Computed values

[r2SCAN+D3(BJ)] CS2 (space group P42/mnm, no. 136): formation energy = 0.21 eV per atom
[HSE06+D3(BJ)] C5P4 (space group R3c, no. 161): calculated smallest direct gap = 3.526 eV, hole mass (harmonic mean over directions) = 1.237 m_e
[DFT (PBEsol)] Au5W (space group P-62m, no. 189), under biaxial strain of +2.4% in the (0001) plane: volume = 17.3 Å³ per atom
[HSE06 hybrid DFT] In2Ga5P3As4 (space group R3m), at 3 GPa: calculated band gap = 1.24 eV
[r2SCAN meta-GGA] AgNa2Cl (space group Cmcm, no. 63): formation energy = -0.96 eV per atom
[DFT-LDA] C12H12N2O2 (space group P-1, no. 2), at 3 gigapascals: volume = 7.2 Å³ per atom
[evGW0@r2SCAN] HgYCsSe3 (space group Cmcm, no. 63): calculated smallest direct gap = 2.727 eV [expt.: band gap = 2.54 eV (orthorhombic, single crystal, (001) face, measured on (001) crystal face)]
[PET-OMat-S (machine-learned potential)] HfTi2VO8 (space group C222), +0.8% biaxial strain in the (100) plane: energy relative to the unstrained cell = 1.052 meV/atom, mean in-plane stress, positive in tension = 1.629 GPa
[DFT (PBEsol)] PdAu5In2 (space group Pmm2): volume = 17.5 Å³ per atom
[HSE06 hybrid DFT] BaAg2HfTeS2Se (space group P1) (remark: doubtful: it includes the strain energy of another functional's geometry): formation energy = -1.12 eV per atom
[HSEsol] hexagonal FeGe (space group P6/mmm, no. 191): net magnetic moment = 1.30 μB per atom [expt.: FeGe (cubic B20, P213): saturation moment per atom = 0.5 μB]
[r2SCAN+rVV10] Cu2Se3 (space group Cmcm, no. 63): density = 5.662 g/cm³, mean distance to the nearest neighbour = 2.388 Å, lattice constant a = 6.298 Å, lattice constant b = 12.83 Å, lattice constant c = 5.284 Å, mean distance from the Cu site to its 4 nearest neighbours = 2.451 Å
[SevenNet-0 (machine-learned potential)] MgAu4Ca5 (space group P4/mmm, no. 123): formation energy = -0.68 eV per atom
[DFT (PBEsol)] Nb2Cu2O7 (space group C2/m, no. 12): formation energy = -1.81 eV per atom
[r2SCAN meta-GGA] SnGa4S7 (space group Pc), +1% biaxial strain in the (001) plane: mean electron effective mass = 0.37 electron masses
[MACE-MPA-0 (machine-learned potential)] BaSrScFeO6 (space group F-43m): bulk modulus = 117 GPa
[r2SCAN+rVV10] Co2Pt2PdMn2Ni (space group C2/m): density of states within about 0.2 eV of the Fermi level = 0.500 states/eV per atom, spin polarisation near the Fermi level = -37.44 %, largest spin moment on one atom = 3.939 μB
[r2SCANh+SOC] Pb4Sn2S3Se3 (space group Cm), -1.5% biaxial strain in the (100) plane: calculated smallest direct gap = 0.441 eV
[vdW-DF3-opt1] NiAs-type ScTe, under biaxial strain of -1.5% in the (10-10) plane (remark: doubtful): mean Fermi velocity = 3.017 10⁵ m/s
[rSCAN] Bi2AgS3Cl (space group P21/m, no. 11), (001)-plane biaxial strain: +2%, cell clamped out of plane: mean electron effective mass = 0.32 electron masses
[r2SCAN meta-GGA] K2O, ultrathin sheet, fixed Tl2O cell: work function = 1.68 eV
[MACE-MPA-0 (machine-learned potential)] InNiPd2 (space group P4/mmm, no. 123), fixed Pd2AuIn cell: elastic constant C44 = 52.73 GPa, Poisson's ratio (Hill average) = 0.291, longitudinal speed of sound in a polycrystal = 3.671 km/s, transverse speed of sound in a polycrystal = 1.992 km/s, elastic Debye temperature = 256.6 K
[PET-OMat-S (machine-learned potential)] Ni2Pd2Pt4Fe11Mn (space group I4mm, no. 107): volume = 13.0 Å³ per atom
[rSCAN] Ba2AlGeP (space group P21/m), on the lattice of Ba2AlSnP: calculated band gap = 0.51 eV
[DFT (PBEsol)] TiAl3-type InPd3, under biaxial strain of -2% in the (001) plane: volume = 15.5 Å³ per atom
[r2SCAN+rVV10] Si7C5Ge2 (space group R3m), at 4 GPa: change in volume = -4.261 %
[DFT (PBEsol)] EuSe2 (space group I4/mmm, no. 139) (remark: doubtful): density of states within about 0.2 eV of the Fermi level = 1.889 states/eV per atom
[r2SCAN meta-GGA] Mn4HfSc5 (space group P4/mmm, no. 123): net magnetic moment = 1.29 μB per atom
[DFT (PBEsol)] ZnCdSSe (space group R3m, no. 160): hole mass (harmonic mean over directions) = 0.275 m_e
[r2SCAN+SOC] Pb2CaS3 (space group P-3m1, no. 164): formation energy = -1.18 eV per atom
[HSE06 hybrid DFT] In3Sc4Te (space group Cmmm, no. 65): density of states within about 0.2 eV of the Fermi level = 0.505 states/eV per atom
[HSE06 hybrid DFT] GaCdSbTe (space group R3m, no. 160): calculated smallest direct gap = 0.597 eV